Calculated properties

| formula | space group | case | theory | remark | result | experiment |
|---|---|---|---|---|---|---|
| trigonal Au₂In₂Sb | No. 164 | -3% uniaxial strain parallel to [112̄0] | PET-OMAD-S (machine-learned potential) | - | energy relative to the unstrained structure 0.971 meV per atom; tension-positive uniaxial stress -0.373 GPa | - |
| M-type lutetium tantalate | No. 15 | -1.5% uniaxial deformation along [001], cell otherwise fixed | optPBE-vdW | - | computed E_g (direct) 4.128 eV | - |
| La2S2BrI | Pmm2 | - | r²SCAN+D4 | - | lowest zone-center optical phonon frequency (negative if imaginary) 15.82 cm^-1; average high-frequency dielectric constant 4.359; directionally averaged long-wavelength refractive index 2.088 | - |
| ZnMoO4 | P2/c | -1.5% uniaxial strain along [001] | r²SCAN+D3(BJ)-ATM | - | energy relative to the unstrained structure 1.575 meV per atom; tension-positive uniaxial stress -3.040 GPa | - |
| monoclinic BiSbSTe₂ | No. 8 | - | SevenNet-0+D3(BJ) (machine-learned potential) | - | ΔE_f -0.26 eV per atom | - |
| tetragonal zinc aluminum selenide | No. 121 | biaxial ε_∥ = +1%, (110) plane | HISS | - | computed band-gap energy 3.46 eV | unstrained ZnAl2Se4 (I-4): band gap = 3.68 eV (single crystal, 10 K, direct, from A exciton series limit, E\|\|c, excitonic reflection spectra) |
| rhombohedral KIrS₂ | No. 160 | - | PET-OMAD-S+D3(BJ) (machine-learned potential) | - | VRH shear modulus G 41.95 GPa; modulus of elasticity (Hill average) 107.7 GPa; C11 166.2 GPa; C12 72.72 GPa; C13 47.35 GPa; C33 105.6 GPa | - |
| tetragonal SrYNO | No. 123 | - | TPSS | - | cell volume per atom 16.0 Å^3/atom | - |
| rhombohedral Mg₂Cd₃Se₅ | No. 166 | [11̄00]–[112̄0] shear strain: +3.6% | r2SCAN meta-GGA | - | energy relative to the unstrained structure 3.414 meV per atom; shearing stress (τ) 1.378 GPa | - |
| monoclinic Li₂CdGeSe₂Te₂ | No. 5 | - | DD-RSH-CAM | - | computed E_g (direct) 2.246 eV | - |
| triclinic RbAuSeSO₈ | No. 1 | - | DFT (PBEsol) | - | ΔE_f -1.04 eV per atom | - |
| cubic Hf3N4 | I-43d | +1.5% uniaxial strain along [110] | TASK | - | computed band-gap energy 1.70 eV | unstrained Hf3N4 (I-43d): band gap = 2.05 eV (soft X-ray absorption and emission spectroscopy) |
| tetragonal MgAlNS | No. 123 | - | DFT (PBEsol) | - | compression modulus 128 GPa | - |
| rhombohedral HfTi₂S₆ | No. 148 | - | r2SCAN meta-GGA | doubtful: it includes the strain energy of another functional's geometry | ΔE_f -1.62 eV per atom | - |
| monoclinic CdHg₄Se₃Te₂ | No. 8 | - | optB88-vdW | doubtful: it includes the strain energy of another functional's geometry | ΔE_f -0.16 eV per atom | - |
| orthorhombic BiCuO₄ | No. 65 | biaxial ε_∥ = +0.5%, (001) plane | HSE06 hybrid DFT | without LO-TO splitting | ω_max(Γ) 705 cm^-1 | - |
| 2H-silver aluminate | - | [112̄0]–[0001] shear strain: +2.25% | r2SCAN meta-GGA | - | computed E_g (direct) 3.014 eV | - |
| orthorhombic Ge₂Pb₅C | No. 25 | - | HISS | doubtful: it relaxed to a cell whose proportions differ from the given one's by over 8% | cell volume per atom 27.2 Å^3/atom | - |
| triclinic MnCr₂Se₄ | No. 2 | - | r2SCAN meta-GGA | doubtful | compression modulus 62 GPa | - |
| rhombohedral ZrTiBSe | No. 160 | - | AM05 | - | cell volume per atom 15.4 Å^3/atom | - |
| tetragonal CsCuI₂ | No. 129 | - | PET-MAD-S 1.6 (machine-learned potential) | - | cell volume per atom 38.4 Å^3/atom | - |
| tetragonal Li₂AlInSe₄ | No. 82 | - | DFT (PBEsol) | - | electron band mass 0.25 m₀ | - |
| trigonal NaLiBe₂Sb₂ | No. 164 | - | PET-OMAD-S (machine-learned potential) | - | lowest zone-center optical phonon frequency (negative if imaginary) 48.55 cm^-1 | - |
| tetragonal Au₂CdI₄ | No. 111 | - | DFT (PBEsol) | - | elastic-constant Debye temperature T_D 97.44 K | - |